When cubic Ge3P4 in P-43m is calculated with r2SCAN's bands fitted to HSE06's (with spin-orbit coupling), the bandgap of the input band structure (HSE06 with SOC) is 0.78 eV. We ran Boltzmann equation in the hybrid HSE06 on wurtz-stannite MgCu2SiSe4 (temperature: 300) and found that its HSE06-BTE ⟨κl⟩ at 300 K is 3.27 W/m-K, its smallest eigenvalue of κ_lat (HSE06, phonon BTE, T = 300 K) is 2.80 W/m-K, its max/min LTC anisotropy at 300 K (DFT-HSE06 + BTE) is 1.28, its average phonon linewidth as a percentage of frequency at 300 K from a BTE calculation at the HSE06 level is 2.60 % and its coherence (tunnelling) conductivity normalised to total κL at 300 K (HSE06 + BTE) is 4.12 %. When Mg5SeS4 in I4/mmm is calculated with DD-r2SCANH with spin-orbit coupling, the smallest vertical gap relative to the band gap Eg, both from DD-r2SCANH is 0.14 eV. We ran r2SCAN meta-GGA on hexagonal Al3Zr2C4(0001) surface in P63/mmc and found that its E_surf is 1.7 J/m2. We ran r2SCAN meta-GGA on orthorhombic ZrDy2S5 in Pnma (remark: 4f levels left out) and found that its calculated bandgap is 1.5 eV. We ran r2SCAN meta-GGA on tetragonal Ni2LaB2 in I4/mmm and found that its magnetization M is 0.0 μB per atom. When rhombohedral GaCdSbTe in R3m (temperature: 300) is calculated with Boltzmann equation in r2SCAN+rVV10, the direction-averaged lattice contribution to the thermal conductivity at 300 K from Boltzmann transport theory at the r2SCAN level is 7.00 W/m-K, the 300 K lattice thermal conductivity (LTC) in the lowest-κ direction from r2SCAN Boltzmann transport calculations is 6.07 W/m-K, the highest-to-lowest directional ratio of lattice thermal conductivity κl at 300 K obtained by solving the BTE with r2SCAN force constants is 1.23 and the r2SCAN+vdW average phonon linewidth-to-frequency ratio at 300 K is 1.3 %. We ran optB86b-vdW on rhombohedral Zr2CN in R-3m and found that its mean atomic volume is 12 Å3/atom. When Pb5TeO8 in P21/c is calculated with HSE06 hybrid DFT, the calculated bandgap is 3.2 eV. When monoclinic Zn2Si2AsP3 in C2 is calculated with HSE06 hybrid DFT, the calculated bandgap is 1.9 eV. When rhombohedral ZnTiVP3O12 in R3c is calculated with r2SCAN+U, the bulk modulus is 146 GPa. We ran r2SCAN+rVV10 on hexagonal SnAgLa3S7 in P63 and found that its modulus of elasticity in shear is 32 GPa and its Young's modulus is 82 GPa. When monoclinic In5TlS6 in P21/m is calculated with r2SCAN+rVV10, the E_form is -0.7 eV atom⁻¹. We ran r2SCAN+rVV10 on hexagonal Er2CTe in P63/mmc and found that its density ρ is 9.26 g/cm3, its signed distance to the hull of all other phases (positive above) is -70 meV/atom and its N(EF) is 0.11 per eV per atom. We ran r2SCAN+rVV10 on tetragonal In4SbTe3(100) surface in I4/mmm and found that its E_surf is 0.4 J/m2. We ran HSE06 with independent particles on rhombohedral BaCa2As2O8 in R-3 (wavelength: 589) and found that its optical absorption coefficient at 589 nm (HSE06 bands) is 0 per μm, its ion-clamped IPA dielectric constant computed on HSE06 bands is 3.08 and its Abbe number νd calculated with HSE06 bands is 57.2. When rhombohedral GaRu3Sc4 in R-3m is calculated with r2SCAN meta-GGA, the 300 K resistivity of 8-nm-wide square nanowires from r2SCAN, corrected for spin-orbit interaction where applicable is 38.2 μΩ·cm, the Drude momentum relaxation time of electrons at 300 K in r2SCAN, with any spin-orbit coupling correction included is 16.2 fs, the ρph(77 K) from Ziman's formula (r2SCAN, with any SOC correction) is 2.88 μΩ·cm, the r2SCAN plasma frequency is 3.94 eV, the (1/ρ)(dρ/dT) of the phonon-limited resistivity at 300 K in r2SCAN with any SOC correction is 0.368 % per K and the resistivity along the most resistive direction divided by that along the least resistive (r²SCAN, any spin-orbit correction included) is 1.06. We ran HSE06 hybrid DFT on monoclinic Sn2Ti3Li4O12 in C2/c and found that its mean atomic volume is 11 Å3/atom. When hexagonal Hf3Sc(20-21) surface in P63/mmc is calculated with r2SCAN meta-GGA, the E_surf is 1.8 J/m2. When cubic RuCa2H6 in Fm-3m (temperature: 300) is calculated with Boltzmann equation in the hybrid HSE06, the HSE06-BTE ⟨κl⟩ at 300 K is 17.03 W/m-K, the smallest eigenvalue of κ_lat (HSE06, phonon BTE, T = 300 K) is 17.03 W/m-K, the max/min LTC anisotropy at 300 K (DFT-HSE06 + BTE) is 1.00, the average phonon linewidth as a percentage of frequency at 300 K from a BTE calculation at the HSE06 level is 1.49 % and the coherence (tunnelling) conductivity normalised to total κL at 300 K (HSE06 + BTE) is 1.08 %. When monoclinic HfS3 in P21/m is calculated with HSE06 hybrid DFT, the calculated bandgap is 2.0 eV. As measured, HfS3 (P21/m) has a band gap of 2.45 eV (monoclinic P2_1/m, single crystal, UV-VIS absorption). We ran r2SCAN, with independent particles on tetragonal Nb7BaO9 in P4/mmm (gap: HSE06) and found that its thickness for OD 3 at 193 nm is 73 nm, its film refractive index at 193 nm is 1.70 and its k (film, λ = 193 nm) is 1.48. When orthorhombic Ag2SrGeSe4 in I222 is calculated with Boltzmann equation in r2SCAN, the average relative linewidth ⟨Γ/ω⟩ at 300 K from the r2SCAN phonon Boltzmann equation is 8.97 %. When monoclinic V2Nb2C3(201) surface in C2/m is calculated with r2SCAN meta-GGA, the vacuum work function is 3.7 eV. When tetragonal Al8Fe4Lu in I4/mmm is calculated with r2SCAN meta-GGA, the calculated bandgap is 0.0 eV. We ran r2SCAN meta-GGA on hexagonal CuLi2As in P63/mmc and found that its magnetization M is 0.0 μB per atom. We ran r2SCAN+U on CrSbO4 in Cmmm and found that its mean atomic volume is 11 Å3/atom. We ran phonons alone in r2SCAN, at 300 K on tetragonal MoMgSc in P4/nmm and found that its conduction-electron mean free path at 300 K calculated with r2SCAN plus any correction for spin-orbit interaction is 7.8 nm and its electron-phonon resistivity ρe-ph at T = 300 K is 21.62 μΩ·cm. When trigonal Ag3MgY2 in P-3m1 is calculated with r2SCAN meta-GGA, the electrical resistivity due to phonon scattering at 300 K in the direction of highest conductivity (r²SCAN plus any spin-orbit coupling correction) is 49.83 μΩ·cm. We ran r2SCAN meta-GGA on Ba4Mo3O10 in I4/mmm and found that its magnetization M is 0.0 μB per atom. When trigonal In4Sb2S9 in P-3c1 is calculated with r2SCAN+rVV10, the highest principal lattice thermal conductivity (LTC) at 300 K from an r2SCAN phonon BTE calculation is 1.61 W/m-K. When orthorhombic MoCaO3 is calculated with r2SCAN+U, the site magnetic moment (max.) is 1.02 Bohr magnetons, the magnetization is 0.00 T and the FM stabilisation energy against the most favourable competing order is -62 meV per magnetic atom.